Calculated properties

According to HSE06 hybrid DFT, Cr₂AlNbSe₆ in #146 ((0001) biaxial strain, ε = +0.75%) has a largest on-site spin moment of 3.041 Bohr magnetons.

At the DFT (PBEsol) level, AuZn₄Al₅ in #8 shows a formation enthalpy of 0.02 eV atom⁻¹.

At the PET-OMat-S (machine-learned potential) level, LiZn in #227 shows a volume of 14.6 Å3/atom. In experiments on LiZn (Fd-3m), the volume is 15.14 Å³/atom (diffraction).

According to DFT (PBEsol), MgFeTi₄O₈ in #216 (remark: doubtful) has a DOS near EF (about ±0.4 eV) of 0.607 states/eV per atom and a largest on-site spin moment of 3.106 Bohr magnetons.

At the HSE06 hybrid DFT level, In4GaP4As in Imm2 shows a computed minimum direct band gap of 1.054 eV.

At the HSE06@PBE level, BeLa₂Sb₂Te in #187 (at p = 3 GPa) shows a computed minimum direct band gap of 1.418 eV.

According to DFT (PBE), orthorhombic ZnGeN₂ (uniaxially strained by +1.5% along [010]) has a direction-averaged hole mass mh (harmonic mean) of 0.439 m₀, a total energy per atom referenced to zero strain of 1.874 meV atom⁻¹ and an axial stress under uniaxial loading (tensile positive) of 3.511 GPa.

According to MACE-MPA-0 (machine-learned potential), VHI in #194 (at p = 2 GPa) has a volume of 22.2 Å3/atom.

According to PBE+D4, Zn₃S₂Se in #21 (uniaxially strained by -1.2% along [010]) has a computed E_gap of 0.98 eV.

At the LAK level, Li2MnN2 in P-3m1 (-0.75% uniaxial strain along [1-100]) shows a computed E_gap of 1.28 eV.

According to vdW-DF, ordered In₀.₇₅Ga₀.₂₅Te in #97 ((001) biaxial strain, ε = +0.75%) has a total energy per atom referenced to zero strain of 0.887 meV atom⁻¹ and an average in-plane stress (σxx + σyy)/2 (tensile > 0) of 0.275 GPa.

At the vdW-DF2 level, Hg2SO4 in P2/c (-2% biaxial strain in the (001) plane) shows a computed minimum direct band gap of 2.235 eV.

At the rev-vdW-DF2 level, SnReS₄ in #156 shows a computed E_gap of 0.00 eV.

According to DFT (PBEsol), thortveitite-type In₂Si₂O₇ (uniaxial [100] strain of +2.4%, laterally clamped) (remark: doubtful) has a direction-averaged hole mass mh (harmonic mean) of 2.432 m₀.

According to DFT (PBEsol), Hf₂TiNbN₄ in #47 has a DOS near EF (about ±0.2 eV) of 0.384 states/eV per atom.

According to Tersoff (force field), Ge₅Si₉ in #160 has a volume of 20.9 Å3/atom.

According to HSE03, ordered GaP₀.₈₇₅As₀.₁₂₅ in #216 has a computed minimum direct band gap of 1.965 eV.

According to DFT (PBE), Sc₂GaAl₃N₆ in #8 (biaxially strained by +2% in the (100) plane, cell otherwise fixed) has an electron band mass of 0.31 m₀.

At the GFN1-xTB (tight binding) level, Al₇PAs₆ in #146 shows a lowest zone-center optical phonon frequency (negative if imaginary) of 76.50 cm-1.

According to DFT (PBEsol), ordered In₀.₄Ga₀.₂Al₀.₄P in #160 (uniaxially strained by +1.2% along [11̄00]) (remark: doubtful) has a static εr of 12.4.

At the DFT (PBEsol) level, TiFeO₄ in #21 (uniaxial [110] strain of +1.5%, laterally clamped) shows a net spin moment of 0.00 Bohr magnetons per atom.

According to r2SCAN+D3(BJ)-ATM, CuF2 in P42/mnm has a net spin moment of 0.33 Bohr magnetons per atom.

At the DFT (PBEsol) level, ordered Si₀.₅Ge₀.₃₇₅Sn₀.₁₂₅ in #6 ((001) biaxial strain, ε = -2%) shows a total energy per atom referenced to zero strain of 9.782 meV atom⁻¹ and an average in-plane stress (σxx + σyy)/2 (tensile > 0) of -3.461 GPa.

At the DFT (PBEsol) level, ordered Ga₀.₅In₀.₅N in #166 (remark: doubtful) shows a direction-averaged hole mass mh (harmonic mean) of 0.597 m₀.